DFT results

At the PBEsol level, Fe1 Ni3 S4 (P-43m, cubic) (+2% (001) biaxial strain) shows a DOS near EF (about ±0.2 eV) of 0.578 states/eV per atom, a degree of spin polarisation around EF of 45.69 %, a max. atomic spin moment ms of 0.803 μB, a magnetocrystalline anisotropy energy (positive for an easy axis) of -0.003 meV atom⁻¹, a MAE per unit volume (positive for easy-axis anisotropy) of -0.026 MJ/m³ and an orbital magnetic moment μL of the most magnetic species of -0.007 μB.

At the HSE06 level, Ag2 Ca3 Ga1 (P4/mmm, tetragonal) shows a formation enthalpy of -0.31 eV/atom.

According to GW (G0W0 from r²SCAN), BeSe (P63/mmc) (at 4 GPa) has a computed electronic band gap of 1.02 eV. In experiments on BeSe (F-43m) at ambient pressure, the band gap is 4.2 eV.

According to PBEsol, YCu (Cmcm) has a volume per atom of 20.7 Å^3/atom.

At the r2SCAN level, Ir5Co2SiGe3 (P3m1) shows a computed electronic band gap of 0.00 eV.

According to PBEsol, Fe3 Hf4 Rh1 (P4/mmm, tetragonal) (remark: doubtful) has a degree of spin polarisation around EF of 52.07 %.

At the PBEsol level, C4 F2 O2 Tl1 (P-1, triclinic) (uniaxially strained by +1.5% along [010]) shows a volume per atom of 13.8 Å^3/atom. When unstrained C4 F2 O2 Tl1 (P-1) is measured, the volume is 13.59 Å³/atom (293 K, diffraction).

At the HSE06 level, Al2 Ba1 O6 Ti1 (R-3, rhombohedral) (ordered, space group R-3, 67% unlike pairs) shows a volume per atom of 13.4 Å^3/atom.

At the r²SCAN+SOC level, Ti4SnSiC2 (P-6m2) shows a DOS near EF (about ±0.2 eV) of 0.395 states/eV per atom.

At the LDA level, CuHgAlSe3 (Cm) shows a computed electronic band gap of 0.00 eV.

At the LDA level, Be2 S1 Te3 Zn2 (R3m, rhombohedral) (+1.12% [11-20]/[0001] shear strain) shows a strain energy per atom of 0.266 meV atom⁻¹ and a shear stress σs of 0.346 GPa.

According to PBEsol, Al1 Au1 Sc1 (P-62m, hexagonal) (same cell size and shape as ScAuIn) has a DOS near EF (about ±0.2 eV) of 0.352 states/eV per atom.